Simulation summary

r²SCAN+rVV10 predicts that a Li₂ZnGeSe₂S₂(0 1 0) slab in Pc has a χ (semilocal DFT) of 3.71 eV and an IE (semilocal DFT) of 6.37 eV. r²SCAN+rVV10 predicts that a Sb₂Se₃(1 0 0) slab in Pnma has a χ (semilocal DFT) of 4.04 eV and an IE (semilocal DFT) of 5.11 eV. Experiment gives the (100) surface of Sb2Se3 (Pnma) an ionisation energy of 5.13 eV (orthorhombic, Pbnm setting, (100) face, XPS valence band edge and secondary electron cut-off). Experiment gives Sb2Se3 (Pnma) an electron affinity of 4.15 eV. r²SCAN+rVV10 predicts that a 10H-SiC(112̄0) slab in P3m1 has a χ (semilocal DFT) of 3.28 eV and an IE (semilocal DFT) of 5.98 eV. Measurements on SiC (6H, P63mc) find an electron affinity of 3.45 eV. Measurements on SiC (cubic, F-43m) find an ionisation energy of 7 eV (photoemission threshold). r²SCAN+rVV10 gives a CuIn₂Al₂F₁₅(101̄10) slab in R3̄c a χ (semilocal DFT) of 8.38 eV and an IE (semilocal DFT) of 10.54 eV. r²SCAN+rVV10 gives a Ge₂As₂S₆ClF(0 1 0) slab in Cm a χ (semilocal DFT) of 3.63 eV and an IE (semilocal DFT) of 5.96 eV. DFT (r2SCAN) gives an Ac₂S₃(1 0 0) slab in Pnma a χ (semilocal DFT) of 4.33 eV and an IE (semilocal DFT) of 6.01 eV. r²SCAN+rVV10 predicts that an InCrNbO₇(0 1 0) slab in Pca2₁ has a χ (semilocal DFT) of 6.82 eV and an IE (semilocal DFT) of 8.76 eV. DFT (r2SCAN) gives a LaLuO₃(1 1 0) slab in Cm (remark: a learned potential puts a cut that couldn't be used 0.16 J/m² lower) a χ (semilocal DFT) of 1.39 eV and an IE (semilocal DFT) of 5.03 eV. r²SCAN+rVV10 gives a zinc-blende AlSb(1 1 0) slab a χ (semilocal DFT) of 3.62 eV and an IE (semilocal DFT) of 5.06 eV. Measurements on it find an electron affinity of 3.65 eV (single crystal, (110) face, photoelectric threshold minus gap) and an ionisation energy of 5.15 eV (single crystal, (110) face, photoelectric threshold). r²SCAN+rVV10 gives a GaAlAs₂O₈(101̄1) slab in P3̄1m a χ (semilocal DFT) of 5.96 eV and an IE (semilocal DFT) of 8.66 eV. DFT (r2SCAN) gives a RaSn₂O₅(0 1 0) slab in P2₁/c a χ (semilocal DFT) of 2.05 eV and an IE (semilocal DFT) of 5.07 eV. r²SCAN+rVV10 gives a Zn₂Ni(BF₄)₂F₆(0001) slab in P3̄ a χ (semilocal DFT) of 9.19 eV and an IE (semilocal DFT) of 11.20 eV. r²SCAN+rVV10 predicts that an ordered Sb₂Se₂.₂₅S₀.₇₅(0 0 1) slab in P1̄ has a χ (semilocal DFT) of 4.03 eV and an IE (semilocal DFT) of 5.18 eV. r²SCAN+rVV10 predicts that a LiZn₄AuSi₄F₃₀(0 1 3̄) slab in P1 has a χ (semilocal DFT) of 8.26 eV and an IE (semilocal DFT) of 10.36 eV. r²SCAN+rVV10 gives a N₂H₈ThW₆S₂₀Br₁₄(1̄ 1 1) slab in P1̄ (remark: about 0.7 eV more on a face of like energy) a χ (semilocal DFT) of 3.08 eV and an IE (semilocal DFT) of 5.43 eV. DFT (r2SCAN) predicts that a Cs₃BS₃(1 0 2̄) slab in P2₁/c has a χ (semilocal DFT) of 0.64 eV and an IE (semilocal DFT) of 3.52 eV. r²SCAN+rVV10 gives a KNa₃Ga₄Te₈(1 0 0) slab in P422 a χ (semilocal DFT) of 4.96 eV and an IE (semilocal DFT) of 5.53 eV. r²SCAN+rVV10 gives the (100) surface of Cs2Rb3Na2Ag8V5O20 in I222 a χ (semilocal DFT) of 3.44 eV and an IE (semilocal DFT) of 5.38 eV. r²SCAN+rVV10 predicts that the (0001) surface of In2SeS in P3m1 (remark: from the mean of two unlike faces) has a χ (semilocal DFT) of 4.42 eV and an IE (semilocal DFT) of 5.06 eV. r²SCAN+rVV10 gives a CsZn₂AlTe₄(0001) slab in P3₂21 a χ (semilocal DFT) of 2.79 eV and an IE (semilocal DFT) of 4.49 eV. r²SCAN+rVV10 predicts that a Ta₂W₂O₁₁(0001) slab in R3̄m has a χ (semilocal DFT) of 5.96 eV and an IE (semilocal DFT) of 9.30 eV. r²SCAN+rVV10 predicts that a Cs₃Al₂H₃F₆(0001) slab in P6₃/mmc has a χ (semilocal DFT) of 0.39 eV and an IE (semilocal DFT) of 5.82 eV. DFT (r2SCAN) predicts that a La₂Zr₂O₇ pyrochlore(2 1 1) slab has a χ (semilocal DFT) of 1.04 eV and an IE (semilocal DFT) of 5.65 eV. r²SCAN+rVV10 gives an InAl₂As₃(0 1 0) slab in Cc a χ (semilocal DFT) of 3.72 eV and an IE (semilocal DFT) of 5.44 eV. r²SCAN+rVV10 gives a LaAcN₂(0 1 0) slab in Pna2₁ a χ (semilocal DFT) of 1.10 eV and an IE (semilocal DFT) of 1.88 eV. r²SCAN+rVV10 gives an ordered CdSe₀.₇₅S₀.₂₅(0 1 0) slab in Pmn2₁ a χ (semilocal DFT) of 4.82 eV and an IE (semilocal DFT) of 6.07 eV. r²SCAN+rVV10 gives a Ge₃Se₅F₂(0 0 1) slab in I4̄ a χ (semilocal DFT) of 5.53 eV and an IE (semilocal DFT) of 7.33 eV. r²SCAN+rVV10 predicts that a Ca₄Bi₉CdSbO₃₀(0001) slab in P3 has a χ (semilocal DFT) of 6.71 eV and an IE (semilocal DFT) of 8.07 eV. DFT (r2SCAN) gives a Pb₃O₄(1 1 0) slab in Pbam a χ (semilocal DFT) of 3.90 eV and an IE (semilocal DFT) of 5.41 eV. r²SCAN+rVV10 predicts that a Na₂InGaGe₄N₈(0 1 2̄) slab in P1 (remark: from the mean of two faces 0.8 eV apart; a learned potential puts a cut that couldn't be used 0.22 J/m² lower) has a χ (semilocal DFT) of 3.86 eV and an IE (semilocal DFT) of 5.79 eV. r²SCAN+rVV10 gives the (010) surface of CsK3Si2As4 in Pmma (remark: the crystal distorts in a learned potential) a χ (semilocal DFT) of 1.49 eV and an IE (semilocal DFT) of 2.38 eV. r²SCAN+rVV10 gives a Ga₆SnO₁₀F₂(2 0 1) slab in C2/m a χ (semilocal DFT) of 5.97 eV and an IE (semilocal DFT) of 8.57 eV.